Calculated properties

Crystal  Space group  Case  Functional  Remark  Result  measured
Mn<sub>2</sub>CaSr<sub>3</sub>O<sub>6</sub>  No. 8  -  PBE+U  -  unit-cell parameter a 13.30 angstrom; unit cell dimension b 3.978 angstrom; lattice constant c 7.051 angstrom; conventional unit cell angle β 105.4 deg  -
In<sub>3</sub>Pd<sub>3</sub>Cu<sub>2</sub>Au<sub>4</sub>  No. 156  -  MACE-MPA-0 (machine-learned potential)  without LO-TO splitting  highest phonon wavenumber at q = 0 (without LO–TO splitting) 279 cm^-1  -
GaSbSeTe<sub>2</sub>  No. 44  +0.5% strain applied along the [001] axis  PBE+D3  doubtful  density of states within about 0.2 eV of the Fermi energy 0.343 states/eV per atom  -
PdTiSi  No. 216  -  HSE06  -  computed band-gap energy 1.17 eV  -
Zr3Ag3Cd2  Pmm2  -  PET-OMat-S (machine-learned potential)  -  formation energy from the elements 0.04 eV/atom  -
Ni3Cu3Sn2  Pm  -2% uniaxial strain along [100]  revPBE+SOC  -  computed band-gap energy 0.00 eV  -
PdPtTe<sub>2</sub>Se<sub>2</sub>  No. 6  -  PBE  -  minimum distance from Se to its nearest neighbors 2.579 angstrom; maximum distance from Se to its first-shell neighbors 2.668 angstrom  -
Cs4BiTaCl12  R-3m  -0.5% biaxial strain in the (0001) plane  PW91  -  orientationally averaged effective hole mass (harmonic average) 3.275 mₑ  -
NiIrRu<sub>2</sub>  No. 156  -  PET-OMat-S (machine-learned potential)  -  formation energy from the elements 0.03 eV/atom  -
NiLiO<sub>6</sub>I  No. 149  -  PBE  doubtful  direction-averaged optical dielectric constant 6.405  -
AgAuSb  No. 129  -  vdW-DF2  -  density of states within about 0.2 eV of the Fermi energy 0.331 states/eV per atom  -
NbTaO<sub>5</sub>  No. 12  -3.6% axial strain along [010] at fixed cross-section  PBEsol  doubtful  orientationally averaged effective hole mass (harmonic average) 1.751 mₑ  -
AlV<sub>2</sub>C MAX phase  -  +1.2% strain applied along the [11-20] axis  LAK  -  density of states within about 0.2 eV of the Fermi energy 0.533 states/eV per atom  -
Rb<sub>4</sub>STe  No. 166  -  MS2  doubtful: it includes the strain energy of another functional's geometry  formation energy from the elements -1.08 eV/atom  -
rhombohedral TaBiBa<sub>2</sub>O<sub>6</sub>  -  (0001) plane strained biaxially by +1%  PBEsol  -  computed smallest direct gap 2.551 eV  TaBiBa2O6 (R-3): band gap 3.2 eV (film, 40 nm, optical absorption)
InSc<sub>2</sub>N<sub>3</sub>  No. 164  -  PET-OMAD-S (machine-learned potential)  -  V/N 11.6 Å³ per atom  -